Computed values

[PET-OMAD-S (machine-learned potential)] Ge5SiN8 (Pm), +1.5% uniaxial strain along [010]: energy difference ΔE with respect to the unstrained lattice = 3.057 meV per atom, tension-positive uniaxial stress = 5.451 GPa
[GFN1-xTB (tight binding)] WMo3S8 (Imm2), +1.8% shear strain between [100] and [001] (remark: doubtful: it relaxed to a cell whose proportions differ from the given one's by over 8%): mh* (harmonic average over directions) = 0.944 m0, energy difference ΔE with respect to the unstrained lattice = 1.077 meV per atom, shearing stress = 1.095 GPa
[DFT (PBEsol)] ZrTiS6, sheet, +3% biaxial strain in its plane: energy difference ΔE with respect to the unstrained lattice = 13.51 meV per atom, mean normal membrane stress (tension positive) = 3.443 N/m
[SCAN] WAs (I4₁md): mean density of states in a window of roughly ±0.2 eV centred on EF = 0.586 states/eV per atom, average electron speed at the Fermi level = 4.285 10⁵ m/s
[DFT (PBE)] TeMoO6 (P4/mmm): lattice parameter a = 5.390 Å, c lattice constant = 3.812 Å, mass per unit volume = 4.790 g/cm3, mean nearest-neighbour (NN) spacing = 1.901 Å
[PET-OMat-S (machine-learned potential)] 2H-GaP: elastic stiffness constant C44 = 39.50 GPa, isotropic Poisson ratio (VRH) = 0.245, hardness (Vickers, empirical estimate) = 7.146 GPa, polycrystalline P-wave velocity = 5.916 km/s, polycrystalline transverse sound velocity = 3.440 km/s, Debye temperature ΘD from the average sound velocity = 412.5 K; vs lab value: GaP (F-43m): Poisson's ratio = 0.31 (single crystal), nanoindentation hardness = 10.9 GPa (load 0.01 N), longitudinal speed of sound = 6.33 km/s, transverse speed of sound = 3.75 km/s; GaP (zincblende, F-43m): Debye temperature = 456 K
[DFT (PBE)] LiPt₄Au₂Cd (Pmmm), +2.4% biaxial (001) strain at constant perpendicular cell length: calculated bandgap = 0.00 eV
[DFT (PBEsol)] InAl3N4 (P3m1), -2.4% uniaxial strain along [0001]: volume per atom = 11.5 Å³ per atom
[DFT (PBEsol)] Ni2PCl (P3m1): formation enthalpy = -0.18 eV/atom
[DFT (PBE)] KYBiTaO6 (P4mm): mh* (harmonic average over directions) = 1.570 m0
[GFN1-xTB (tight binding)] Mo2S3Se (P3m1), +3% biaxial strain in the (0001) plane (remark: doubtful: it relaxed to a cell whose proportions differ from the given one's by over 8%): average electron effective mass = 0.80 m0
[DFT (PBEsol)] ordered Sc₁.₅Al₀.₅BN₃ (Cm), under 5 GPa pressure: calculated smallest direct gap = 1.726 eV